DFT results

pyrophanite (MnTiO3) (space group R-3)
functional: hybrid DFT (HSE06)
largest atomic magnetic moment: 4.17 μ_B
μ0M: 0.00 T
min(E_non-FM) − EFM: -39 meV per magnetic atom
lab value: ordered moment 4.55 μB (I, for Mn, neutron diffraction)

YbNiSi2 (space group Cmcm)
functional: DFT (r2SCAN)
G-modulus: 34.7 GPa
modulus of elasticity: 93 GPa

SnCaS2 (space group Cmcm)
functional: r2SCAN+rVV10
formation energy: -1.43 eV per atom

NbCsN2 (space group P4_12_12)
functional: DFT (PBE)
calculated smallest direct gap: 1.63 eV

KLaC2O6 (space group Pmc2_1)
functional: DFT (PBE)
density: 3.35 g/cm³
E_compound − E_competing phases: 12 meV per atom
atomization energy per atom: 6.11 eV per atom

half-Heusler PtErSb
functional: r2SCAN+rVV10
negative of the reaction energy for N2 uptake: 2.50 eV per molecule

calcite lutetium orthoborate (space group R-3c)
functional: DFT (r2SCAN)
volume per atom: 11.3 Å³/atom
lab value: volume 11.31 Å³/atom (diffraction)

Sm2Tl (space group P63/mmc)
functional: DFT (PBE)
volume per atom: 30.2 Å³/atom
lab value: volume 29.11 Å³/atom (diffraction)

Cu4Ni8La5 (space group I-4m2)
functional: DFT (r2SCAN)
net magnetization: 0.00 μB/atom

indium monochloride (space group Cmcm)
functional: r2SCAN+rVV10
density: 4.43 g/cm³
E_compound − E_competing phases: 6 meV per atom
atomization energy per atom: 2.96 eV per atom
lab value: density 4.07 g/cm³ (α (red, orthorhombic)); InCl (P213): cohesive energy 2.95 eV per atom

NaBaAs (space group P-62m)
functional: r2SCAN+rVV10
calculated smallest direct gap: 1.16 eV

orthorhombic perovskite sodium trifluoromanganate
functional: DFT (r2SCAN)
net magnetization: 0.00 μB/atom

PdF4 (space group Cmce)
functional: DFT (r2SCAN)
net magnetization: 0.05 μB/atom

CrMo4GeB2 (space group I4/mcm)
functional: DFT (r2SCAN)
largest atomic magnetic moment: 1.66 μ_B
μ0M: 0.00 T
spin polarization ratio at the Fermi energy (absolute value): 0.0 %
min(E_non-FM) − EFM: -28 meV per magnetic atom

Ir3Sc3Si4 (space group Im-3m)
functional: DFT (PBE)
volume per atom: 17.4 Å³/atom

distrontium rhodate (space group Cmce)
functional: DFT (r2SCAN)
formation energy: -2.22 eV per atom